LDA predicts that hexagonal Bi1 Cl1 Te1 in P6_3mc has an electron effective mass m* of 0.18 m₀. Experimentally, Bi1 Cl1 Te1 (P63mc) has an electron mass of 0.2 m_e (doped, in the basal plane, Shubnikov-de Haas oscillations).
LDA gives hexagonal Ca2 H3 O6 P1 in P-62m (+3.6% [0001] uniaxial strain, lateral dimensions fixed) an electron effective mass m* of 0.49 m₀.
r²SCAN gives monoclinic Mg3 N4 Zn3 in P2/m an electron effective mass m* of 0.22 m₀.
rVV10 gives SnGe3S2Se2 in Pm an electron effective mass m* of 0.38 m₀.